Simulation summary

Hf2Fe2Zn (space group #71); r²SCAN; near-Fermi-level density of states (DOS, window half-width ≈ 0.2 eV): 0.605 states/eV per atom
RhCu7 (space group #10); PBEsol+DMFT; computed VBM–CBM gap: 0.00 eV
FeIr4 (space group #12), ε_biax = -3% in the (001) plane; PBEsol; magnetization M: 0.00 μ_B/atom
Fe (space group Fm-3m), spins tetrahedral; PBEsol; lattice parameter a: 3.426 Å; crystallographic density Dx: 9.224 g/cm^3; ⟨dNN⟩: 2.423 Å; vs lab value: Fe (Fm-3m): a = 3.577 Å (nanostructure); Fe (Im-3m): density 7.9 g/cm³ (99.95% pure)